When MnCuAs (tetragonal Cu2Sb type, P4/nmm) is measured, the ordered moment is 3.6 μB (film, for Mn, 300 K, neutron diffraction). We ran r2SCAN+rVV10 on tetragonal copper manganese arsenide and found that its largest atomic moment is 3.91 μB, its magnetisation is 0.00 T, its size of the spin polarisation at Fermi level is 0.0 % and its lead of parallel spins over the best other order is -160.5 meV per magnetic atom.

We ran r2SCAN meta-GGA on Ti7W [P-1] and found that its largest atomic moment is 0.78 μB, its magnetisation is 0.00 T, its size of the spin polarisation at Fermi level is 0.0 % and its lead of parallel spins over the best other order is -8 meV per magnetic atom.

We ran r2SCAN+U on wolframite-type MnReO4 [P2/c] and found that its largest atomic moment is 4.15 μB and its size of the spin polarisation at Fermi level is 100 %.

When Cs4Cr3Br2Cl10 [Cm] is calculated with r2SCAN meta-GGA (remark: the magnetic order is undecided), the largest atomic moment is 3.40 μB, the magnetisation is 0.08 T and the lead of parallel spins over the best other order is -1 meV per magnetic atom.

We ran r2SCAN meta-GGA on MnFeGaSe4 [I-4] and found that its largest atomic moment is 4.11 μB, its magnetisation is 0.00 T and its lead of parallel spins over the best other order is -233 meV per magnetic atom.

When ScUO3 [Imma] is calculated with r2SCAN meta-GGA, the largest atomic moment is 2.38 μB and the magnetisation is 0.53 T.

We ran r2SCAN meta-GGA on NaCa3OsO6 [R-3c] and found that its largest atomic moment is 1.34 μB, its magnetisation is 0.00 T and its lead of parallel spins over the best other order is -38 meV per magnetic atom.

We ran DFT (PBE) on hexagonal RbCrCl3 and found that its largest atomic moment is 3.38 μB, its magnetisation is 0.00 T and its lead of parallel spins over the best other order is -26 meV per magnetic atom.

When Li3Ni4MnO8 [P1] is calculated with r2SCAN meta-GGA, the largest atomic moment is 2.51 μB, the magnetisation is 0.00 T and the lead of parallel spins over the best other order is -52 meV per magnetic atom.

We ran r2SCAN+U on ZrVF6 [Fm-3m] and found that its largest atomic moment is 2.26 μB, its magnetisation is 0.00 T and its lead of parallel spins over the best other order is -4 meV per magnetic atom.

We ran r2SCAN meta-GGA on Fe7Rh [Im-3m] and found that its largest atomic moment is 2.95 μB, its magnetisation is 2.40 T, its size of the spin polarisation at Fermi level is 69 % and its lead of parallel spins over the best other order is 154 meV per magnetic atom.

When FeThF6 [P-1] is calculated with r2SCAN+U (remark: the magnetic order is undecided), the largest atomic moment is 3.47 μB, the magnetisation is 0.36 T and the lead of parallel spins over the best other order is 0.0 meV per magnetic atom.

When CaMnPd2O6 [C2/m] is calculated with r2SCAN+U, the largest atomic moment is 4.08 μB, the magnetisation is 0.00 T, the size of the spin polarisation at Fermi level is 0.0 % and the lead of parallel spins over the best other order is -5 meV per magnetic atom.

When lithium iron sulfide [P3m1] is calculated with r2SCAN+rVV10 (remark: the magnetic order is undecided), the largest atomic moment is 3.19 μB and the magnetisation is 0.00 T.

When LiMnF3 [P1] is calculated with r2SCAN meta-GGA (remark: the magnetic order is undecided), the largest atomic moment is 4.19 μB, the magnetisation is 0.00 T and the lead of parallel spins over the best other order is -13 meV per magnetic atom.

We ran r2SCAN+U on Sr2FeSbO6 [C2/m] and found that its largest atomic moment is 4.01 μB, its magnetisation is 0.00 T and its lead of parallel spins over the best other order is -45 meV per magnetic atom.

When Gd(OH)3·H2O [Pmn21] is calculated with r2SCAN+rVV10 (remark: the magnetic order is undecided), the largest atomic moment is 6.90 μB, the magnetisation is 0.00 T and the lead of parallel spins over the best other order is 0.0 meV per magnetic atom.

When CdNi2O4 [I41/amd] is calculated with r2SCAN+U+rVV10, the largest atomic moment is 1.02 μB, the magnetisation is 0.31 T and the lead of parallel spins over the best other order is 2 meV per magnetic atom.

When CuCoO2(OH)2 [Pm] is calculated with r2SCAN+rVV10, the largest atomic moment is 0.90 μB, the magnetisation is 0.00 T and the lead of parallel spins over the best other order is -29 meV per magnetic atom.

When Fe(OH)2F [Cm] is calculated with r2SCAN meta-GGA, the largest atomic moment is 3.91 μB, the magnetisation is 0.00 T and the lead of parallel spins over the best other order is -62.6 meV per magnetic atom.

We ran r2SCAN+rVV10 on AlMoCl6 [P-1] and found that its largest atomic moment is 1.65 μB, its magnetisation is 0.00 T and its lead of parallel spins over the best other order is -210.6 meV per magnetic atom.

As measured, Y2Co17 (P63/mmc) has a saturation magnetisation of 1.26 T (hexagonal, 298 K). We ran r2SCAN meta-GGA on Y2Co17 [P63/mmc] (remark: the magnetic order is undecided) and found that its largest atomic moment is 1.93 μB, its magnetisation is 1.39 T and its size of the spin polarisation at Fermi level is 67 %.

When Nb2FeCoB2 [Pmc21] is calculated with r2SCAN meta-GGA, the largest atomic moment is 2.17 μB, the magnetisation is 0.52 T, the size of the spin polarisation at Fermi level is 65 % and the lead of parallel spins over the best other order is 0.0 meV per magnetic atom.

When RbNbBr3 [P63/mmc] is calculated with r2SCAN+rVV10, the largest atomic moment is 1.62 μB, the magnetisation is 0.00 T and the lead of parallel spins over the best other order is -198 meV per magnetic atom.